| formula | space group | system | method | remark | result | expt. |
|---|---|---|---|---|---|---|
| PtIn | P6_3/mmc | - | PBEsol | - | resistivity at 300 K 5.5 μΩ cm | - |
| Na2HgGeSSe3 | Cm | - | r2SCAN | - | highest zone-centre vibration of the computed cell 363.9 cm⁻¹ | - |
| Pt2AuCu | P4/mmm | - | PET-OMat-S (machine-learned potential) | without LO-TO splitting | top optical phonon 179 cm⁻¹ | - |
| Ga3P2As | Pmn2_1 | - | r2SCAN | - | density 4.554 g/cm³; mean distance to the nearest neighbour 2.372 Å; lattice constant a 3.905 Å; lattice constant b 11.72 Å; lattice constant c 5.511 Å; mean distance from the Ga site to its 4 nearest neighbours 2.391 Å | - |
| Na2Li | Cmcm | - | r2SCAN | - | theoretical band gap 0.00 eV | - |
| In2Al3P2Sb3 | R3m | at 0.5 GPa | PET-OMat-S (machine-learned potential) | - | lowest optical phonon at the zone centre (negative if imaginary) 31.01 cm⁻¹ | - |
| Ba3Lu4O9 | R3 | -2.4% biaxial strain in the (10-10) plane | r2SCAN | - | volume 15.7 Å³ per atom | unstrained Ba3Lu4O9 (R3): volume 16.24 Å³/atom (diffraction) |
| Sn2CGe | P6_3mc | - | LDA+SOC | - | theoretical band gap 0.00 eV | - |
| SrLa2TiO6 | C2/m | - | r2SCAN+D3(BJ)-ATM | - | volume 14.4 Å³ per atom | - |
| Gd2MnFe2 | Immm | - | LDA+U | - | net moment 2.66 μB per atom | - |
| KNaBaSn | F-43m | - | LC-ωPBE | - | theoretical band gap 5.03 eV | - |
| hexagonal gallium(III) phosphide | - | -0.75% biaxial strain in the (10-10) plane | r2SCAN+D3(BJ)-ATM | - | lowest optical phonon at the zone centre (negative if imaginary) 78.93 cm⁻¹; mean electronic relative permittivity 9.111; long-wavelength refractive index (mean over directions) 3.018 | unstrained GaP (F-43m): refractive index 3.0137 (at 4000 nm, minimum deviation); unstrained GaP (cubic, F-43m): electronic permittivity 9.1 |
| KBaAs | F-43m | - | PBEsol on HSE06 bands + SOC | - | electron mobility at 300 K (mean over directions) 162.4 cm²/(V s) | - |
| cadmium(II) selenide (CdSe) | I4/m | - | PBEsol+D3 | - | lowest optical phonon at the zone centre (negative if imaginary) 22.31 cm⁻¹ | - |
| 3R-zirconium(II) chloride | - | - | optB88-vdW | - | volume 21.5 Å³ per atom | volume 21.33 Å³/atom (diffraction) |
| ZrTa2W3 | P4/mmm | - | r2SCAN | - | resistivity times mean free path, ρλ (along c) 12.53 10⁻¹⁶ Ω m² | - |
| L12 TaRh3 | - | -1.2% uniaxial strain along [110] | LDA | - | lowest optical phonon at the zone centre (negative if imaginary) 132.2 cm⁻¹ | - |
| HfZrS4 | P-3m1 | +1.5% biaxial strain in the (0001) plane | LDA | - | volume 21.3 Å³ per atom | - |
| Cl3F | Cmc21 | at 2 GPa | PBEsol+D3 | - | lowest optical phonon at the zone centre (negative if imaginary) -39.78 cm⁻¹ | - |
| ScWO4 | Cmmm | - | PBEsol | - | lattice constant a 6.653 Å; lattice constant b 6.947 Å; lattice constant c 2.984 Å; density 7.049 g/cm³; mean distance to the nearest neighbour 1.969 Å | - |
| K2ZrClI3Br2 | Cm | - | r2SCAN | - | volume 37.7 Å³ per atom | - |
| potassium hexafluororuthenate(V) (KRuF6) | P312 | - | HLE17 | - | largest spin moment on one atom 2.211 μB | - |
| La2In3Ge | Pmm2 | - | HSE06 | doubtful | density of states within about 0.2 eV of the Fermi level 0.379 states/eV per atom | - |
| WTiSi3C5 | P3m1 | -2.4% uniaxial strain along [11-20], other dimensions held | r2SCAN | doubtful: the cells may differ in a second way, such as a distortion that only some of them made, so their differences needn't come from the stated change | mean distance to the nearest neighbour 1.899 Å; shortest distance from Ti to its first shell of neighbours 1.959 Å; longest distance from Ti to its first shell of neighbours 2.113 Å | - |